PET-OMAD-S (machine-learned potential) predicts that trigonal MgCdZnO₃ in P3m1, trigonal has a V/N of 13.2 Å3/atom. PET-MAD-S 1.6 (machine-learned potential) gives cubic CsW₂C₆ in Fd3̄m, cubic a V/N of 20.7 Å3/atom. r2SCAN meta-GGA gives modified-fluorite RuO₂ a V/N of 9.4 Å3/atom. As measured, RuO2 (P42/mnm) has a volume of 10.45 Å³/atom (diffraction). PET-OMat-S (machine-learned potential) predicts that tetragonal Hf₂Zr₂NbN₅ in I4/mmm, tetragonal ((110) biaxial strain, ε = -2%) has a V/N of 11.4 Å3/atom. PBE+D3(BJ) predicts that trigonal ordered CdSe₀.₅Te₀.₅ in P3m1, trigonal has a V/N of 31.7 Å3/atom. PBE+U gives K2MnSn2O6 in C2221 a V/N of 19.7 Å3/atom. DFT (PBEsol) gives rhombohedral ScZnAlO₄ in R3m, rhombohedral ((0001) biaxial strain, ε = +2%) a V/N of 11.0 Å3/atom. DFT (PBEsol) gives cubic perovskite KMnF3 in Pm-3m a V/N of 14.4 Å3/atom. As measured, it has a volume of 14.68 Å³/atom (240 K, diffraction). DFT (PBE) predicts that L11 PtCu in R-3m (-2% uniaxial strain along [0001]) has a V/N of 13.9 Å3/atom. vdW-DF gives orthorhombic SrZrO₃ in Imma, orthorhombic a V/N of 14.7 Å3/atom. When SrZrO3 (Pnma) is measured, the volume is 13.79 Å³/atom (diffraction). MACE-MPA-0 (machine-learned potential) predicts that HfSiS in P4/nmm (-1% biaxial strain in the (001) plane) has a V/N of 16.3 Å3/atom. As measured, unstrained HfSiS (P4/nmm) has a volume of 16.52 Å³/atom (diffraction). DFT-LDA gives SnMgO2 in P4mm a V/N of 16.7 Å3/atom. DFT (PBE) predicts that ReNiP in Pnma has a V/N of 12.2 Å3/atom. MACE-MPA-0 (machine-learned potential) predicts that monoclinic AgCu₄ in C2/m, monoclinic ((100) biaxial strain, ε = -1%) has a V/N of 13.2 Å3/atom. DFT (PBE) predicts that SnSi3CGe3 in Cm (-0.75% uniaxial strain along [010]) has a V/N of 20.1 Å3/atom. DFT (PBEsol) predicts that Mn2SeTe in P-6m2 (-1.2% uniaxial strain along [0001]) has a V/N of 19.4 Å3/atom. PBEsol+U gives tetragonal ordered W₀.₅Mo₀.₅O₃ in P4/mmm, tetragonal a V/N of 13.7 Å3/atom. r2SCAN+rVV10 gives cubic ZrO₂ a V/N of 10.9 Å3/atom. As measured, ZrO2 (Fm-3m) has a volume of 10.99 Å³/atom (diffraction). PET-MAD-S 1.6+D3(BJ) (machine-learned potential) predicts that rhombohedral In₃Ga₃AlP₇ in R3m, rhombohedral has a V/N of 22.3 Å3/atom. SevenNet-l3i5 (machine-learned potential) gives hexagonal Ag₂In in P6₃/mmc, hexagonal a V/N of 19.9 Å3/atom. MACE-MPA-0 (machine-learned potential) predicts that tetragonal HfGeO₄ in I4₁/a, tetragonal has a V/N of 10.6 Å3/atom. In experiments on it, the volume is 10.34 Å³/atom (diffraction). DFT-LDA predicts that hexagonal ordered Mg₀.₅Zn₀.₅O in P6̄m2, hexagonal has a V/N of 10.8 Å3/atom. PET-OMAD-S+D3(BJ) (machine-learned potential) gives rhombohedral AuSbAsBr in R3m, rhombohedral a V/N of 27.3 Å3/atom. r2SCAN meta-GGA gives cubic GeSnO₃ in Pm3̄m, cubic a V/N of 12.9 Å3/atom.